Mo<sub>3</sub>CrN<sub>4</sub> (space group P-3m1) by DFT (PBE) -> computed electronic band gap 0.00 eV
CoNiGeSi (space group Pmm2), -2.4% biaxial strain in the (010) plane by AM05 -> computed electronic band gap 0.00 eV
SiGe (space group Pm) by HSE06@PBE -> computed electronic band gap 0.90 eV [observed: Si0.5Ge0.5 (alloy, amorphous): optical gap = 1.43 eV (film, hydrogenated a-Si,Ge:H, about 50 at.% Ge, magnetron sputtered, Tauc plot)]
Ge<sub>4</sub>SSe<sub>3</sub> (space group Pm), at 6 GPa by HSE06 hybrid DFT -> computed electronic band gap 0.65 eV [observed: GeS0.25Se0.75 (alloy, Pnma): band gap = 1.27 eV (nanostructure, diffuse reflectance)]
4H-carborundum, started as P63mc (form 1) by GW (G0W0 from PBE) -> computed electronic band gap 3.06 eV [observed: band gap = 3.23 eV (4H, approximate)]
wurtzite cadmium(II) sulfide (space group P6<sub>3</sub>mc), -2.4% uniaxial strain along [11-20], other dimensions held by PBE0 -> computed electronic band gap 2.72 eV [observed: unstrained CdS (P63mc): band gap = 2.4 eV (bulk)]
CdSn<sub>5</sub>S<sub>6</sub> (space group Pm) by TASK -> computed electronic band gap 1.25 eV
InGaAlP<sub>3</sub> (space group Cm), +0.75% biaxial strain in the (100) plane by r2SCAN meta-GGA -> computed electronic band gap 1.90 eV
ZrTaNb<sub>2</sub>N<sub>4</sub> (space group P3m1), +2.4% biaxial strain in the (0001) plane, other dimensions held by LAK -> computed electronic band gap 0.00 eV
cobalt monophosphide (space group Pnma) by PW91 -> computed electronic band gap 0.00 eV
V3Rh (space group Pm-3n) by DFT-LDA -> computed electronic band gap 0.00 eV [observed: band gap = 0 eV (A15, a metal, no gap)]
BAlN<sub>2</sub> (space group Cm) by GW (G0W0 from PBE) -> computed electronic band gap 5.70 eV
cubic caesium germanium iodide (space group Pm-3m) by GW (G0W0 from LDA) -> computed electronic band gap 1.06 eV [observed: CsGeI3 (R3m): band gap = 1.6 eV]
Re<sub>3</sub>Ru<sub>5</sub> (space group Pmm2) by revPBE -> computed electronic band gap 0.00 eV
M'-yttrium orthotantalate by r2SCAN meta-GGA -> computed electronic band gap 4.54 eV [observed: optical gap = 5.1 eV (at an unstated temperature, from absorption and luminescence, on a powder)]
Mg<sub>3</sub>SeTe<sub>2</sub> (space group P3m1) by HSE06 hybrid DFT -> computed electronic band gap 2.73 eV
Sc<sub>2</sub>TeSe (space group P3m1), +1.6% biaxial strain in the (0001) plane, other dimensions held by vdW-DF2 -> computed electronic band gap 0.00 eV
In<sub>2</sub>PAs (space group Cm) by HSE06 hybrid DFT -> computed electronic band gap 0.85 eV
SrCdSnH<sub>2</sub> (space group P3m1) by r2SCAN meta-GGA -> computed electronic band gap 0.00 eV
Mg<sub>4</sub>SeTe<sub>3</sub> (space group P3m1) by HSEsol -> computed electronic band gap 2.66 eV
Sn<sub>3</sub>Ge<sub>3</sub>N<sub>8</sub> (space group Pm), -3% biaxial strain in the (001) plane by DFT-LDA -> computed electronic band gap 0.94 eV
hafnium titanate (space group Pmc2<sub>1</sub>), -0.75% biaxial strain in the (100) plane by AM05 -> computed electronic band gap 2.72 eV [observed: HfTiO4 (orthorhombic, Pbcn): optical gap = 3.42 eV (film, annealed, indirect allowed transition, XPS Hf:Ti 0.38:0.62, optical absorption)]
PbSi<sub>4</sub>C<sub>2</sub>Ge<sub>3</sub> (space group R3m), +1.2% biaxial strain in the (0001) plane by rev-vdW-DF2 -> computed electronic band gap 0.00 eV
low quartz (silicon dioxide) by HSE03 -> computed electronic band gap 7.22 eV [observed: band gap = 9.0 eV (quartz, approximate)]
In3GaTe4, sheet by TPSS -> computed electronic band gap 1.37 eV
Cd2Bi (space group Fd-3m) by TPSS -> computed electronic band gap 0.00 eV
Mg2CdZn3O6 (space group R3), -1.2% uniaxial strain along [0001] by TPSS -> computed electronic band gap 1.35 eV
Pb<sub>8</sub>S<sub>7</sub>Se (space group P2/m) by DFT (PBEsol) -> computed electronic band gap 0.16 eV
PbMnTe<sub>2</sub> (space group C2/m), on the lattice of CaMnTe2 by DFT-LDA -> computed electronic band gap 0.00 eV
Nb<sub>2</sub>W<sub>2</sub>SSe<sub>7</sub> (space group Pm), +1% biaxial strain in the (001) plane by DFT (PBE) -> computed electronic band gap 0.00 eV
BaSrTi2O6 (space group Imm2) by DFT (PBEsol) -> computed electronic band gap 1.96 eV [observed: Ba0.5Sr0.5TiO3 (alloy, Pm-3m): optical gap = 3.05 eV (film, spin-coated at 5500 rpm on Si, annealed at 850 C, Tauc plot from reflectance)]
ZrSn<sub>3</sub>S<sub>8</sub>, freestanding sheet, -1.5% uniaxial strain in its plane, at right angles to a shortest lattice vector by r2SCAN meta-GGA -> computed electronic band gap 1.17 eV